Simulation summary

Crystal  Symmetry  Case  lab value  Functional  Remark  Cell volume per atom [Å3/atom]
Co6NbTa  P4/mmm, #123  +3% uniaxial strain parallel to [001]  -  SevenNet-0 (machine-learned potential)  -  12.2
CdZnO2  P3m1  -1% biaxial strain in the (0001) plane  -  PBEsol  -  13.8
NiIrSi2  Pmm2, #25  (001) in-plane biaxial strain of +2%  -  PET-OMAD-S (machine-learned potential)  -  12.8
WMoN2  P-3m1  -  -  PBE  -  10.1
GePN3  Amm2  -  -  r2SCAN  -  11.8
cubic Ag2O  Pn-3m  +1.6% biaxial strain in the (110) plane  unstrained Ag2O (Pn-3m): volume = 17.50 Å³/atom (diffraction)  PBEsol  -  17.3
CaAgZn  C2/m  -1.5% biaxial strain in the (001) plane  -  PET-OMAD-S (machine-learned potential)  -  20.8
Zn2SeTe  P3m1  -  -  PBE  -  26.4
MnFe  P4/mmm  -  -  r2SCAN  doubtful  10.2
Sr2Cr5C4  C2/m  -  -  PBE  -  12.7
Mo3HfN4  P-3m1, #164  (0001) in-plane biaxial strain of -1.5%  -  r2SCAN  -  10.2
AlSrLi3Te4  P-43m, #215  (001) in-plane biaxial strain of -1%  -  PET-OMat-S (machine-learned potential)  -  31.5
spinel nickel cobalt sulfide  -  -1.5% uniaxial strain parallel to [001]  -  PET-OMat-S (machine-learned potential)  -  14.5
TiHf5C2N4  P-3m1, #164  -  -  PBEsol  -  11.3
Y2CuGa8  P4/mmm  -  -  PBE  -  18.9
CdS  P63mc  -  CdS (F-43m): volume = 24.81 Å³/atom (diffraction)  PET-MAD-S 1.6 (machine-learned potential)  -  25.4
SiO2  P6422  -  volume = 13.23 Å³/atom (diffraction)  PET-OMat-S (machine-learned potential)  -  14.0
Cs2AgSbI6  P4/mmm  at 6 GPa  -  PET-OMat-S (machine-learned potential)  -  36.7
perovskite cesium cadmium fluoride  -  (001) in-plane biaxial strain of -1.6%  -  PBE  -  18.6
Ni5Cu3In4  P3m1  +2% uniaxial strain along [0001]  -  SevenNet-0 (machine-learned potential)  -  14.3
TaNbP2  Pmm2  -  -  PET-OMAD-S (machine-learned potential)  -  15.5
GaInSc4Bi2N8  Cmmm, #65  -  -  PBEsol  -  12.5
ZrSi5N8  R-3m, #166  -  -  PBE  -  9.4
InGa2As3  Imm2  at 2 GPa  -  LDA  -  23.5